DFT results

AgZn5C3 (Pc)
functional: DFT (r2SCAN)
cell volume per atom: 13.3 Å^3/atom

F8 Ru1 Zr1 (P-1)
functional: r²SCAN+rVV10
cell volume per atom: 12.9 Å^3/atom

C2 I1 Li3 (Cm)
functional: DFT (r2SCAN)
cell volume per atom: 19.1 Å^3/atom

Ta3Te5 (C2/m)
functional: r²SCAN+rVV10
cell volume per atom: 26.6 Å^3/atom

Sb1 Tl1 (P2_1/c)
functional: r²SCAN+rVV10
cell volume per atom: 32.0 Å^3/atom
observed: Sb1 Tl1 (Pm-3m): volume 28.76 Å³/atom (diffraction)

Ni2GaAlS5 (P63mc)
functional: r²SCAN+rVV10
cell volume per atom: 18.1 Å^3/atom

Pd3 Si3 Ti1 (Pm)
functional: DFT (r2SCAN)
cell volume per atom: 14.7 Å^3/atom

MgGeO3 (P63/mmc)
functional: DFT (r2SCAN)
cell volume per atom: 10.4 Å^3/atom
observed: MgGeO3 (C2/c): volume 10.88 Å³/atom (293 K, diffraction)

Ag1 In1 Mg2 S4 (Cm)
functional: DFT (r2SCAN)
cell volume per atom: 23.6 Å^3/atom

Bi1 Br1 O2 Pb1 (I4mm)
functional: r²SCAN+rVV10
cell volume per atom: 20.2 Å^3/atom

SrMnGeO5 (P-3m1)
functional: r²SCAN+U
cell volume per atom: 14.2 Å^3/atom

N3 Pt1 V4 (P6_3/mmc), non-spin-polarized
functional: DFT (r2SCAN)
cell volume per atom: 9.9 Å^3/atom

Mn4 Ti5 (I4/mmm), non-spin-polarized
functional: DFT (r2SCAN)
cell volume per atom: 13.6 Å^3/atom

Ga2 Mn5 Ni5 (Amm2)
functional: DFT (r2SCAN)
cell volume per atom: 12.9 Å^3/atom

C5H4 (Pm)
functional: r²SCAN+rVV10
cell volume per atom: 6.8 Å^3/atom

Cu2Hg2O5 (P-1)
functional: r²SCAN+rVV10
cell volume per atom: 12.0 Å^3/atom